Mo3Mn [#166] by GGA-PBE -> density ρ 9.647 g/cm^3, nearest-neighbor distance averaged over all atoms 2.667 Å, lattice parameter a 4.376 Å, cell parameter along the c axis 10.67 Å, Mn-site bond length averaged over the 8 nearest neighbours 2.676 Å
Co3Ti3Ge2Si [#174] by GGA-PBE -> electronic density of states near the Fermi level (within about 0.2 eV) 0.769 states/eV per atom
Sn8PdRu [#120] by SevenNet-0 (machine-learned potential) -> B0 57 GPa
ordered W0.5Mo0.5Se2, nanosheet by HSEsol -> calculated direct band gap 1.975 eV
ordered PdGe0.5Si0.5 [#11], biaxially strained by +1.2% in the (001) plane by GGA-PBEsol -> volume 15 A^3/atom
In2Sc3Al3N8 [Cm], on the lattice of In2Ga3Al3N8 by GGA-PBE -> average electron effective mass 0.33 mₑ
rutile HfO2, at 6 GPa by GGA-PBE (remark: without LO-TO splitting) -> top zone-centre optical mode 810 1/cm; vs measured: HfO2 (P21/c) at ambient pressure: highest zone-centre phonon = 773 cm⁻¹ (Raman scattering)
SnPbO3 [#38], biaxially strained by +2.25% in the (010) plane, cell otherwise fixed by HSE06 hybrid DFT -> calculated direct band gap 2.799 eV; vs measured: unstrained SnPbO3 (Fd-3m): band gap = 2.8 eV (powder, UV-vis diffuse reflectance)
Sr2CuO3 [Immm] by PET-OMat-S (machine-learned potential) -> volume 15 A^3/atom; vs measured: volume = 14.54 Å³/atom (diffraction)
TiSO5 [#62], biaxially strained by -1.6% in the (100) plane by GGA-PBE -> energy difference ΔE with respect to the unstrained lattice 4.122 meV atom⁻¹, mean in-plane stress (negative in compression) -2.698 GPa
PtCuAl4 [P4/mmm], at 6 GPa by GGA-PBE -> volume 16 A^3/atom
CsCl-type RhZr by WC -> electronic density of states near the Fermi level (within about 0.2 eV) 0.930 states/eV per atom, mean Fermi velocity ⟨vF⟩ 5.612 10⁵ m/s